Computed values

At the r2SCAN+rVV10 level, Co4TiSc in F-43m, no. 216 shows a mean atomic volume of 12 Å^3/atom. According to DFT-r2SCAN, RhZr3Hf2 in R-3m, no. 166 (fixed Hf2Ti3Rh cell) has an electron-phonon resistivity at 300 K of 67 micro-ohm cm. According to HSE12s, Cd5AuAg2 in Immm has a calculated bandgap energy of 0.0 eV. According to DFT-HSE06, Na4KBr5 in R-3m, no. 166 (fixed KNa4Cl5 cell) (remark: without LO-TO splitting) has a highest-frequency Γ mode without LO–TO splitting of 232 1/cm. According to DFT-r2SCAN, AlSH in P-6m2, no. 187 has a ΔH_f of -0.2 eV/atom. At the MACE-MPA-0 (machine-learned potential) level, SnInZn6 in P-6m2, no. 187 shows a mean atomic volume of 19 Å^3/atom. At the BEEF-vdW level, InAgSTe in Cc, no. 9 shows a mean atomic volume of 31 Å^3/atom. At the PET-OMat-S (machine-learned potential) level, AlZnPdRh in P4mm, no. 99 shows a lowest Γ-point phonon frequency excluding acoustic modes (imaginary reported as negative) of 117.2 1/cm. At the DFT-PBEsol level, Mo4Cr in I4/m shows a mean atomic volume of 15 Å^3/atom. According to PET-OMAD-S (machine-learned potential), Al2PSb in R3m, no. 160 (external pressure of 2 GPa) has a mean atomic volume of 24 Å^3/atom. At the HSEsol level, KNaO in R3m, no. 160 shows a calculated bandgap energy of 2.8 eV. According to TM, ZnHg4S3Se2 in R3m, no. 160 has a mean atomic volume of 26 Å^3/atom. At the DD-RSH-CAM+SOC level, Cs3RbTe2 in P-4m2 shows a calculated E_g^dir of 3.488 eV. At the DFT-r2SCAN level, Ga5PAs3Sb in R3m shows a ΔH_f of -0.4 eV/atom. According to DFT-r2SCAN, GaCu2Sr2 in Immm, no. 71 has a ΔH_f of -0.2 eV/atom. At the DFT-PBEsol level, InB4NSb4 in R3m, no. 160 shows a ΔH_f of 0.3 eV/atom. At the r2SCAN+SOC level, Zn3PtGa4 in P4/mmm shows a mean atomic volume of 16 Å^3/atom. At the DFT-PBEsol level, Nb3Sb in Pm-3n (+2.4% biaxial strain in the (110) plane) shows an electronic density of states near the Fermi level (within about 0.2 eV) of 0.594 states/eV per atom, an elastic strain energy of 19.10 meV per atom and a mean biaxial stress (tension positive) of 6.874 GPa. At the GFN1-xTB (tight binding) level, BeCu2Cl4 in I-42m shows a mean atomic volume of 21 Å^3/atom. According to SevenNet-0 (machine-learned potential), NiV5 in Cmmm, no. 65 has a mean atomic volume of 13 Å^3/atom. According to DFT-PBEsol, Pb4CdS5 in I4/m has a hole effective mass (harmonic mean over directions) of 0.316 m_0, a modulus of rigidity (Hill average) of 28.00 GPa, a Hill Young's modulus E_H of 72.73 GPa, a C11 of 119.5 GPa and a C12 of 43.42 GPa. At the DFT-HSE06 level, Y2TeS in P63/mmc shows a mean atomic volume of 25 Å^3/atom. According to DFT (LDA), PdSrAs in P63/mmc, no. 194 has a ΔH_f of -1.0 eV/atom. At the DFT-PBEsol level, PtTa in Pmma, no. 51 shows an avg. Fermi velocity v_F of 3.956 10⁵ m/s, a modulus of rigidity (Hill average) of 119.6 GPa, a Hill Young's modulus E_H of 312.6 GPa, a polycrystalline Poisson's ratio ν (Hill average) of 0.307, a v_L (polycrystal) of 4.681 km s⁻¹ and a transverse acoustic velocity v_T in polycrystalline form of 2.472 km s⁻¹. According to DFT-HSE06, Hf2WIn in P4/mmm has a C13 of 102.2 GPa, a C33 of 174.1 GPa, a C44 of 74.79 GPa, a polycrystalline Poisson's ratio ν (Hill average) of 0.290, a v_L (polycrystal) of 4.102 km s⁻¹ and a transverse acoustic velocity v_T in polycrystalline form of 2.230 km s⁻¹. At the DFT-r2SCAN level, NiPt2Co in P4/mmm, no. 123 shows a ΔH_f of -0.2 eV/atom. At the DFT-PBEsol level, Heusler ScCu2Ga in Fm-3m shows an electron-phonon resistivity at 300 K of 18 micro-ohm cm. According to DFT-HSE06, rutile-type IrO2 (remark: without LO-TO splitting) has a highest-frequency Γ mode without LO–TO splitting of 771 1/cm. Measurements on IrO2 (P42/mnm) find a highest zone-centre phonon of 752 cm⁻¹ (rutile, Raman scattering). At the SevenNet-0 (machine-learned potential) level, Ga7PSb6 in I-4m2, no. 119 shows a lowest Γ-point phonon frequency excluding acoustic modes (imaginary reported as negative) of 29.36 1/cm. At the DFT-PBEsol level, Al3Zn3Sb2AsSe3 in Cm, no. 8 shows a mean atomic volume of 25 Å^3/atom. According to DFT-r2SCAN, CoLaSr in Cmcm, no. 63 has a ΔH_f of 0.1 eV/atom. According to DFT-r2SCAN, SnNbTi2 in P4/mmm, no. 123 has a ΔH_f of -0.3 eV/atom.